Computed values

Ti$_2$ZnGa in No. 123, +1.2% equibiaxial strain in (001) by WC => D(E) averaged from about 0.2 eV below to about 0.2 eV above E$_F$ 0.908 states/eV per atom, average electron speed at the Fermi level 2.375 10⁵ m/s
TiWNi$_2$Al$_4$ in No. 25 by rev-vdW-DF2 => D(E) averaged from about 0.2 eV below to about 0.2 eV above E$_F$ 0.627 states/eV per atom
SrIr2B2 in Fddd, +3% biaxial strain in the (001) plane by r²SCAN => D(E) averaged from about 0.2 eV below to about 0.2 eV above E$_F$ 0.193 states/eV per atom, ΔE vs. the undeformed cell 21.15 meV/atom, mean biaxial stress (tension positive) 7.126 GPa
InSnSb in I4mm, on the lattice of InSnBi by SCAN+rVV10 (remark: doubtful: it relaxed to a cell whose proportions differ from the given one's by over 8%) => D(E) averaged from about 0.2 eV below to about 0.2 eV above E$_F$ 0.526 states/eV per atom, average electron speed at the Fermi level 9.913 10⁵ m/s
Sc$_4$SiTe$_3$ in No. 221 by r²SCAN+SOC => D(E) averaged from about 0.2 eV below to about 0.2 eV above E$_F$ 0.436 states/eV per atom
MnFePtNi$_5$ in No. 38, +2% axial strain in the [100] direction by HSE06 => D(E) averaged from about 0.2 eV below to about 0.2 eV above E$_F$ 0.147 states/eV per atom, spin polarization near the Fermi level 27.10 %, largest atomic spin magnetic moment 3.935 μ_B
V4AuAsO2 in P-6m2, on the lattice of Ti4AuAsO2 by r²SCAN => D(E) averaged from about 0.2 eV below to about 0.2 eV above E$_F$ 1.124 states/eV per atom
HfVSb in No. 139, +0.5% equibiaxial strain in (110) by HSE06 => D(E) averaged from about 0.2 eV below to about 0.2 eV above E$_F$ 0.376 states/eV per atom, ΔE vs. the undeformed cell 1.044 meV/atom, mean biaxial stress (tension positive) 1.739 GPa
Zr6N in P-31m by r²SCAN => D(E) averaged from about 0.2 eV below to about 0.2 eV above E$_F$ 0.770 states/eV per atom
Ti2Fe2Co2AlGa in P-4m2 by PBEsol => D(E) averaged from about 0.2 eV below to about 0.2 eV above E$_F$ 0.155 states/eV per atom, polycrystalline shear modulus in the Voigt-Reuss-Hill approximation 129.7 GPa, isotropic Young's modulus in the Voigt–Reuss–Hill (VRH) scheme 323.0 GPa, stiffness matrix element C11 385.9 GPa, stiffness matrix element C12 119.0 GPa, stiffness matrix element C13 128.5 GPa
LaMnOTe$_2$ in No. 12 by PBEsol => D(E) averaged from about 0.2 eV below to about 0.2 eV above E$_F$ 0.308 states/eV per atom, spin polarization near the Fermi level 30.54 %, largest atomic spin magnetic moment 3.998 μ_B
ZrGa in Cmcm, on the lattice of ZrSi by PBEsol => D(E) averaged from about 0.2 eV below to about 0.2 eV above E$_F$ 0.602 states/eV per atom, average electron speed at the Fermi level 4.144 10⁵ m/s
BaZrP$_2$ in No. 166 by HSE06 => D(E) averaged from about 0.2 eV below to about 0.2 eV above E$_F$ 0.090 states/eV per atom
Hf3PdNi2 in P4/mmm by LDA => D(E) averaged from about 0.2 eV below to about 0.2 eV above E$_F$ 0.992 states/eV per atom
Fe$_3$CoMnNi in No. 99, +1.6% biaxial (001) strain at constant perpendicular cell length by PBEsol+SOC => D(E) averaged from about 0.2 eV below to about 0.2 eV above E$_F$ 1.327 states/eV per atom, largest atomic spin magnetic moment 2.776 μ_B, largest single-atom μ$_{orb}$ (magnitude) 0.070 μ_B
PtNb$_2$S$_6$ in No. 12, +2.4% equibiaxial strain in (001) by r²SCAN+D3(BJ) => D(E) averaged from about 0.2 eV below to about 0.2 eV above E$_F$ 0.127 states/eV per atom, ΔE vs. the undeformed cell 7.820 meV/atom, mean biaxial stress (tension positive) 2.729 GPa
CdZn$_4$Se$_2$Te$_3$ in No. 12, at 1.5 gigapascals by LAK => D(E) averaged from about 0.2 eV below to about 0.2 eV above E$_F$ 0.198 states/eV per atom
Zr$_2$CoSi$_2$ in No. 12 by PBEsol => D(E) averaged from about 0.2 eV below to about 0.2 eV above E$_F$ 0.704 states/eV per atom
ReCo3 in P63/mmc by LDA (remark: doubtful) => D(E) averaged from about 0.2 eV below to about 0.2 eV above E$_F$ 1.207 states/eV per atom
MgSn$_2$HgSe$_4$ in No. 10 by PBEsol => D(E) averaged from about 0.2 eV below to about 0.2 eV above E$_F$ 0.227 states/eV per atom
Hf$_2$IrSi$_2$ in No. 12 by PBEsol => D(E) averaged from about 0.2 eV below to about 0.2 eV above E$_F$ 0.473 states/eV per atom
D03 Fe$_3$Si, -4.5% axial strain in the [111] direction by PBEsol => D(E) averaged from about 0.2 eV below to about 0.2 eV above E$_F$ 0.980 states/eV per atom, average electron speed at the Fermi level 1.771 10⁵ m/s, spin polarization near the Fermi level 29.03 %, largest atomic spin magnetic moment 2.415 μ_B, longitudinal stress in uniaxial tension (+) or compression (−) -22.37 GPa; vs observed: unstrained Fe3Si (DO3 ordered, Fm-3m): ordered moment = 1.35 μB (for Fe, polarized neutron diffraction)
MoPd$_2$Ag in No. 123, at 16 gigapascals by TASK => D(E) averaged from about 0.2 eV below to about 0.2 eV above E$_F$ 0.563 states/eV per atom, average electron speed at the Fermi level 4.046 10⁵ m/s, spin polarization near the Fermi level 88.48 %, largest atomic spin magnetic moment 2.571 μ_B
TmMn$_2$Ge$_2$ in No. 139, +3% equibiaxial strain in (110) by rMS-RPBEl => D(E) averaged from about 0.2 eV below to about 0.2 eV above E$_F$ 1.325 states/eV per atom, spin polarization near the Fermi level -76.65 %, largest atomic spin magnetic moment 2.475 μ_B; vs observed: unstrained TmMn2Ge2 (I4/mmm): ordered moment = 6.63 μB (polycrystal, for Tm, 2 K, neutron powder diffraction)